formula	space group	case	functional	remark	result	experiment
Zr3ScC3Cl2	P3m1	-	r²SCAN	-	modulus of elasticity in shear 39 GPa; Young's modulus of elasticity 97 GPa	-
Cs-Pt compound CsPt50	I4/m	-	PBEsol	-	compression modulus 266 GPa	-
Mg2Gd2LiNaSi2O8F4	I4_1/acd	-	an estimate of Ce³⁺'s light (r2SCAN+U ΔSCF and a learned potential's force constants)	-	Ce(III) luminescence Stokes shift (est.) 0.35 eV; estimated FWHM of each of the two Ce³⁺ emission bands at 300 K 251 meV	-
Al9Nb2Zr4Mg2Sc2	P-6m2	-	r²SCAN	-	maximum atomic magnetic moment μ_max 0.29 μB; saturation magnetic polarisation Js 0.05 T; magnitude of the spin polarization at the Fermi level 17 %; energy of the lowest non-ferromagnetic order relative to the ferromagnetic state 5 meV per magnetic atom	-
Cd8GeSi3O16	C222	-	HSE06	-	net magnetic moment μ 0.00 μB/atom	-
Sr4AgO6	P-1	-	r²SCAN	-	net magnetic moment μ 0.00 μB/atom	-
magnesium niobium oxide (MgNb2O4)	Pm	-	r²SCAN	-	net magnetic moment μ 0.00 μB/atom	-
LiIn2GaSb2Te2	P-4m2	neutral Li vacancy, Li-rich	r2SCAN+rVV10	-	formation energy E_f 2.42 eV	-
PdAg24S7Br8	P-1	-	r2SCANh	-	calculated smallest direct gap 1.52 eV; bandgap calculated with spin–orbit coupling (SOC) 1.45 eV; density 6.52 g/cm3; ΔE vs. competing phases 102 meV per atom	-
Ag24PaO4(PO4)7	I23	-	r2SCANh	-	V/N 13.8 A^3/atom	-
gold scandium gallium oxide (AuSc18Ga5O36)	P-1	-	HSE06	-	net magnetic moment μ 0.00 μB/atom	-
strontium lead selenide (Sr3PbSe4)	I-43m	-	r2SCAN+rVV10	-	net magnetic moment μ 0.00 μB/atom	-
SmPd2Pb	P63/mmc	(10-13) surface	r²SCAN	-	E_vac − EF 3.64 eV	-
Co2Ni7	P-31m	-	r²SCAN	66% if the elements aren't told apart	area fraction of the dominant facet family in the Wulff shape 44 %	-
manganese silicide (MnSi)	P4/mmm	-	r²SCAN	-	compression modulus 129 GPa	MnSi (P213): bulk modulus = 167 GPa (X-ray diffraction in a diamond anvil cell)
Cu-Be-Zn compound Cu3Be8Zn	R3m	(0001) slab, slab: large	r²SCAN	-	adsorption energy E_ads of Cl at the r2SCAN level -1.92 eV; DFT-r2SCAN OH adsorption energy -2.22 eV; r2SCAN adsorption energy of Cl relative to that of OH 0.30 eV	-
indium gallium nitride (InGaN2)	I-42d	-	HSE06	-	calculated band gap 1.53 eV	In0.5Ga0.5N (alloy, wurtzite, P63mc): band gap = 1.75 eV (film, 295 K, optical absorption)
magnesium gallium telluride (MgGa2Te4)	I-4	-	r²SCAN	-	compression modulus 30 GPa	-
Nb2TaBa2CsO10	P4/mmm	-	r²SCAN	-	V/N 15.6 A^3/atom	-
Cs2NaTaTe4	I-42m	-	HSE06	-	calculated band gap 2.03 eV	-
uranium technetium germanide (U4Tc7Ge6)	Im-3m	-	r²SCAN	-	density 11.95 g/cm3; ΔE vs. competing phases -114 meV per atom; cohesive energy (E_coh) 5.71 eV atom⁻¹; DOS at the Fermi level 0.50 per eV per atom	-
Ti6C2N	P4_2/mnm	(210) slab	r²SCAN	-	surface formation energy 2.42 J/m²	-
NbOBr3	P-42_1m	-	r2SCAN+rVV10	-	compression modulus 18 GPa	-
Ca3TeO6	R3	-	derived from HSE06, and from the study of self-trapping (r2SCAN, with the carrier's self-interaction removed), with any spin-orbit correction	-	calculated energy gap, corrected for any spin-orbit coupling, minus the depth of the self-trapped electron state below the CBM 2.59 eV	-